Computed values

strontium zinc fluoride Sr$_{2}$ZnF$_{6}$ [Cmce, No. 64]
functional: r2SCAN shifted to the HSE06 gap
refractive index along the a axis at 589 nm: 1.49
index of refraction for b-polarized light (589 nm): 1.49
index of refraction for c-polarized light (589 nm): 1.51

calcium cerium titanium arsenide Ca$_{3}$Ce$_{2}$TiAs$_{6}$ [C2/m, No. 12]
functional: r2SCAN shifted to the HSE06 gap
refractive index along the a axis at 589 nm: 3.14
index of refraction for b-polarized light (589 nm): 3.18
refractive index along c* at a wavelength of 589 nm: 3.17

cesium neptunium vanadium chloride CsNpVCl$_{6}$ [P312, No. 149]
functional: r2SCAN+U+rVV10 shifted to the HSE06 gap
refractive index at 589 nm (E ⊥ c): 1.68
index of refraction for c-polarized light (589 nm): 1.64

thallium gold bromide TlAuBr$_{6}$ [P-1, No. 2]
functional: r2SCAN+rVV10 shifted to the HSE06 gap
refractive index at 589 nm in a direction 52° from the a axis: 2.07
589 nm refractive index along an indicatrix axis inclined at 37° to b: 3.01
RI at 589 nm (36° from the c axis): 3.55

phenacite-type germanium nitride
functional: r2SCAN shifted to the HSE06 gap
refractive index at 589 nm (E ⊥ c): 2.12
index of refraction for c-polarized light (589 nm): 2.15
lab value: Ge3N4 (Fd-3m): refractive index 2.4 (Brillouin scattering combined with laser ultrasonics)

lithium thallium tin fluoride LiTlSnF$_{4}$ [P2$_{1}$/m, No. 11]
functional: r2SCAN shifted to the HSE06 gap
refractive index at 589 nm in a direction 31° from the a axis: 1.82
RI at 589 nm (18° from the c axis): 1.89
index of refraction for b-polarized light (589 nm): 2.00

potassium platinum indium oxide K$_{2}$PtIn$_{2}$O$_{6}$ [C2/m, No. 12]
functional: r2SCAN shifted to the HSE06 gap
refractive index along c* at a wavelength of 589 nm: 1.88
refractive index along the a axis at 589 nm: 2.08
index of refraction for b-polarized light (589 nm): 2.08

NiCrO(PO$_{4}$) [C2/c, No. 15]
functional: r2SCAN+U shifted to the HSE06 gap
RI at 589 nm (25° from the c axis): 1.86
index of refraction for b-polarized light (589 nm): 1.88
refractive index at 589 nm in a direction 57° from the a axis: 1.95